Computed values

Hf4ZrS8Te2 in P3m1; MVS; computed E_g 0.0 eV
C11H15CuCl2N2O2 in P1, pressurized to 1 GPa; DFT-LDA; computed E_g 0.5 eV
Hg2SiTe4 in I-42m; DD-RSH-CAM; computed E_g 1.4 eV
LuRu2GeC in Cmcm; HSE; computed E_g 0.0 eV
Sr3CaAu6Ag2 intermetallic in F222, pressurized to 1 GPa; GAM; computed E_g 0.0 eV
yttrium titanium nitride Y5Ti3N8 in R-3m, C2/m ordered phase, 50% dissimilar pairs; HSE; computed E_g 0.0 eV
lanthanum tantalum niobium oxide La2TaNbO8 in C2, (100) biaxial strain, ε_∥ = +1.6%, ε_⊥ = 0; evGW0@r2SCAN; computed E_g 6.0 eV
barium scandium copper sulfide BaScCuS3 in Cmcm; GGA-PBEsol; computed E_g 0.7 eV [lab value: band gap = 2.06 eV (powder, diffuse reflection spectroscopy)]